crystal  space group  theory  result  lab value
LiBiO3  R-3c  PBEsol  elastic stiffness constant C$_{33}$ 165.8 GPa; elastic stiffness constant C$_{44}$ 78.86 GPa  -
Sc$_3$AlO$_6$ (scandium aluminum oxide)  No. 146  PBEsol  elastic stiffness constant C$_{33}$ 268.5 GPa; elastic stiffness constant C$_{44}$ 96.34 GPa; isotropic Poisson ratio (VRH) 0.292; longitudinal acoustic velocity (polycrystalline average) 8.915 km s⁻¹; transverse elastic wave velocity in the polycrystal 4.829 km s⁻¹; Debye temperature (elastic) 726.5 K  -
MoSTe  P63mc  r²SCAN+D3(BJ)-ATM+SOC  elastic stiffness constant C$_{33}$ 51.84 GPa; elastic stiffness constant C$_{44}$ 17.54 GPa; isotropic Poisson ratio (VRH) 0.210  -
HfZrO$_4$ (HZO)  No. 115  PBEsol  elastic stiffness constant C$_{33}$ 325.1 GPa; elastic stiffness constant C$_{44}$ 29.49 GPa  -
Ge1 Si7  No. 115  PBE  elastic stiffness constant C$_{33}$ 146.6 GPa; elastic stiffness constant C$_{44}$ 72.83 GPa; isotropic Poisson ratio (VRH) 0.211; empirically estimated Vickers hardness 9.238 GPa; longitudinal acoustic velocity (polycrystalline average) 7.882 km s⁻¹; transverse elastic wave velocity in the polycrystal 4.771 km s⁻¹  -
Hg1 Mg2 Se1 Te2  No. 119  PBE  elastic stiffness constant C$_{33}$ 42.88 GPa; elastic stiffness constant C$_{44}$ 19.34 GPa; isotropic Poisson ratio (VRH) 0.336; longitudinal acoustic velocity (polycrystalline average) 3.340 km s⁻¹; transverse elastic wave velocity in the polycrystal 1.659 km s⁻¹; Debye temperature (elastic) 173.7 K  -
ZnCl$_2$ (zinc chloride)  No. 166  rev-vdW-DF2  elastic stiffness constant C$_{33}$ 28.36 GPa; elastic stiffness constant C$_{44}$ 6.19 GPa; isotropic Poisson ratio (VRH) 0.293  -
AgGaTe2  I-42d  r2SCAN  elastic stiffness constant C$_{33}$ 59.66 GPa; elastic stiffness constant C$_{44}$ 24.73 GPa; isotropic Poisson ratio (VRH) 0.327; longitudinal acoustic velocity (polycrystalline average) 3.478 km s⁻¹; transverse elastic wave velocity in the polycrystal 1.762 km s⁻¹; Debye temperature (elastic) 188.1 K  longitudinal speed of sound 2.99 km/s, Debye temperature 212 K (chalcopyrite)